How well do first-principles methods describe GdBe2B4O8(BO3) (Pna21)?

### Volume
| source | value | notes |
|---|---|---|
| measured | 9.86 Å³/atom | 293 K, diffraction |
| DFT (r2SCAN) | 9.86 Å³/atom | calculated |